Computed values

With r2SCAN+rVV10, we obtain for Li4HgSb2 (R-3m) a volumetric mass density of 5.47 g/cc, a formation energy with respect to competing phases of 77 meV/atom, an atomisation energy per atom of 2.32 eV/atom and a DOS at the Fermi level of 0.32 per eV per atom.
With DFT (r2SCAN), we obtain for ordered Ga0.8Al0.2N (Imm2) an electron effective mass m* of 0.22 mₑ.
With DFT-PBEsol, we obtain for RbPd2As2 (C2/m) a 300 K nanowire resistivity for a square cross section 8 nm on a side of 34.2 μΩ·cm.
Calculations on tetragonal InTe (I4/mcm) with r2SCAN+rVV10 yield a volume per atom of 32.0 A^3/atom. In experiments on InTe (Fm-3m), the volume is 29.22 Å³/atom (diffraction).
Calculations on CsCuTe (P6_3/mmc) with DFT (r2SCAN) yield an optical permittivity ε_opt of 6.44.
Calculations on Ta3Te2 (I4/mmm) with DFT (LDA) yield a volume per atom of 21.4 A^3/atom.
Calculations on K2Mg(CO3)2 (R-3m) with DFT (r2SCAN) yield a maximum phonon frequency ω_max at the Gamma point (no NAC) of 1444 1/cm, a position of the strongest Raman peak between 120 and 400 cm⁻¹ of 191 1/cm, a Raman scattering efficiency of the strongest peak in the 120–400 cm⁻¹ range of 20.0 10⁻⁹ per cm and steradian, a total Raman scattering efficiency in the 120–400 cm⁻¹ range (excluding LO modes) of 32.9 10⁻⁹ per cm and steradian and an area of the most intense Raman band in the 120–400 cm⁻¹ range as a percentage of the full-spectrum area of 13 %.
Calculations on AlGeTe (R-3m) with r2SCAN+rVV10 yield a ΔH_f of -0.33 eV/atom.
With DFT (r2SCAN), we obtain for Li5Al4Sn (P4/mmm) a volumetric mass density of 2.64 g/cc, a formation energy with respect to competing phases of 131 meV/atom, an atomisation energy per atom of 2.67 eV/atom and a DOS at the Fermi level of 0.26 per eV per atom.
With r2SCAN+rVV10, we obtain for NaInH4 (Cmcm) a ΔH_f of -0.03 eV/atom.
With phonons alone in r2SCAN, at 300 K, we obtain for Sr2GeTe (Cmcm) an electron MFP at room temperature from r²SCAN of 14.5 nm.
Calculations on RbCd(NO2)3 (R3) with G0W0 from r2SCAN yield a smallest direct energy gap from single-shot GW with r²SCAN orbitals and eigenvalues of 5.68 eV and a smallest vertical gap minus band gap by single-shot GW on r2SCAN orbitals of 0.00 eV.
With DFT (r2SCAN), we obtain for NaAlF4 (Cmcm) a volume per atom of 11.8 A^3/atom. In experiments on it, the volume is 11.84 Å³/atom (diffraction).
With r2SCAN+rVV10, we obtain for Cs2CdTe2 (Pbam) a ΔH_f of -0.94 eV/atom.
Calculations on LiCa2AgP2 (Pnma) with DFT (r2SCAN) (remark: without LO-TO splitting) yield a top zone-centre optical mode of 485 1/cm.
With DFT (r2SCAN), we obtain for Na2MgH4 (Fd-3m) a volume per atom of 13.3 A^3/atom.
With r2SCAN with spin-orbit coupling, we obtain for CsSn2IBr4 (I4/mcm) a valence-band-edge spin splitting calculated with r²SCAN of 0.000 meV, a r2SCAN Rashba coefficient α_R at the valence band maximum of 0.00 eV Å, a spin splitting at the bottom of the conduction band with the r2SCAN meta-GGA of 0.000 meV, a r2SCAN Rashba coefficient α_R at the CBM of 0.00 eV Å and a valley splitting at the valence band maximum (r2SCAN) of 0.000 meV.
With r2SCAN+rVV10, we obtain for GaTeI (P3m1) an electron density-of-states effective mass of 0.19 mₑ, a lightest principal electron mass of 0.15 mₑ, a largest principal value of the conduction-band effective mass tensor of 0.34 mₑ, a vertical energy gap from the conduction band edge to the next band up of 2.95 eV, a m*_DOS,h of 2.67 mₑ and a m_h* along the lightest direction of 1.28 mₑ.
With DFT (r2SCAN), we obtain for beta-SrCN2 (R-3m) a volume per atom of 17.2 A^3/atom. Experiment gives it a volume of 17.12 Å³/atom (293 K, diffraction).
With DFT (r2SCAN), we obtain for rock-salt SnAs (Fm-3m) a r2SCAN electron-phonon resistivity at room temperature in the lowest-resistivity direction of 9.39 μΩ·cm, a resistivity ratio of the least conductive to the most conductive direction at the r2SCAN level of 1, a r2SCAN electron-phonon resistivity at 77 K in the Ziman approximation of 1.69 μΩ·cm, a r2SCAN relative temperature coefficient of the electron-phonon resistivity, d(ln ρ)/dT, at room temperature of 0.35 % per K, a Drude relaxation time at room temperature (r2SCAN) of 6.7 fs and a Drude plasma frequency calculated with r2SCAN of 8.80 eV.
With r2SCAN+rVV10, we obtain for KAu5 (P6/mmm) a transport spin polarisation P_t (negative for minority spin) of 0.0 %, an rms Fermi velocity of 10.80 10⁵ m/s, a lowest Drude plasma frequency in any crystal direction of 5.04 eV, a resistivity scaling figure of merit ρ_0 × λ of 17.3 10⁻¹⁶ Ω m², a product of bulk resistivity and mean free path along the most favourable axis of 12.7 10⁻¹⁶ Ω m² and a ρ_0λ along the worst transport axis of 21.2 10⁻¹⁶ Ω m².
With hybrid DFT (HSE06), we obtain for HBO2 (P2_1) a calculated smallest direct gap of 9.29 eV.
With DFT (r2SCAN), we obtain for BaRhIrP2 (I-4m2) a r2SCAN square-wire resistivity ρ (w = 8 nm, T = 300 K) of 46.2 μΩ·cm.
Calculations on Rb2SeI2Cl4 (I4/m) with r2SCAN+rVV10 yield an electron density-of-states effective mass of 1.08 mₑ, a lightest principal electron mass of 0.18 mₑ, a largest principal value of the conduction-band effective mass tensor of 0.71 mₑ, a vertical energy gap from the conduction band edge to the next band up of 1.39 eV, a m*_DOS,h of 3.02 mₑ and a m_h* along the lightest direction of 1.08 mₑ.